First-principles data

## Li2GeS3 (Cc)
DFT (PBEsol) results
theoretical density: 2.535 g cm⁻³
average nearest-neighbor distance: 2.257 Å
unit cell dimension a: 6.536 Å
b-axis lattice constant: 11.87 Å
length of lattice vector c: 6.374 Å
interaxial angle β in the conventional cell: 104.5 degrees

## PbRu2SnO6 (P4/mmm, no. 123)
DFT (r2SCAN) results
mean atomic volume: 12.3 Å³ per atom

## WNbS2Se2 (P3m1, no. 156)
rev-vdW-DF2 results
bulk modulus B: 53 GPa

## RuIrO3 (R3c, no. 161)
PET-OMat-S (machine-learned potential) results
remark: doubtful: it relaxed to a cell whose proportions differ from the given one's by over 8%; without LO-TO splitting
maximum zone-center phonon frequency (no LO-TO splitting): 563 1/cm

## ordered MoSe0.25Te1.75 (P3m1, no. 156), -0.5% uniaxial deformation along [1-100]
DFT (LDA) results
remark: doubtful: the k-points may have missed a band edge, or a crossing of bands
effective mass of electrons: 0.55 m_e

## In5P3As2 (Cm), +1.2% uniaxial strain along [010]
DFT (PBEsol) results
mean atomic volume: 26.6 Å³ per atom

## lithium aluminum oxide (R-3m, no. 166)
DFT (PBE) results
mean atomic volume: 10.0 Å³ per atom
lab value: LiAlO2 (P41212): volume 10.52 Å³/atom (diffraction)

## Zn3SeTe2 (P3m1)
PBE+D3 results
minimum optical phonon frequency ω_min at the Γ point (imaginary modes negative): 59.92 1/cm

## IrCoSi4 (R-3m, no. 166), P = 1.5 GPa
PET-OMat-S (machine-learned potential) results
mean atomic volume: 14.1 Å³ per atom

## Ge3C2 (Imm2, no. 44), P = 8 GPa
r2SCAN+rVV10 results
density of states within about 0.2 eV of the Fermi energy: 0.124 states/eV per atom

## alpha-tungsten(VI) oxide (P4/ncc, no. 130), P = 2 GPa
DFT (PBEsol) results
remark: without LO-TO splitting
maximum zone-center phonon frequency (no LO-TO splitting): 1066 1/cm

## MgCdHgSe3 (P3m1, no. 156), (11-20)-plane biaxial strain: +1.6%
DFT (r2SCAN) results
effective mass of electrons: 0.08 m_e

## CoNi4Si10 (Immm), +1% biaxial strain in the (010) plane
DFT (PBEsol) results
remark: doubtful: the average over energy may be far from the value at the Fermi level itself, and can even change the other way
density of states within about 0.4 eV of the Fermi energy: 0.224 states/eV per atom

## HfGe3O8 (Cmmm, no. 65)
DFT (PBEsol) results
ε_s: 19.4

## HgTiNSb (P3m1, no. 156), P = 4 GPa
DFT (r2SCAN) results
remark: doubtful
density of states within about 0.2 eV of the Fermi energy: 0.090 states/eV per atom

## NbMoIrAg (Pmm2, no. 25)
DFT (PBE) results
density of states within about 0.2 eV of the Fermi energy: 0.763 states/eV per atom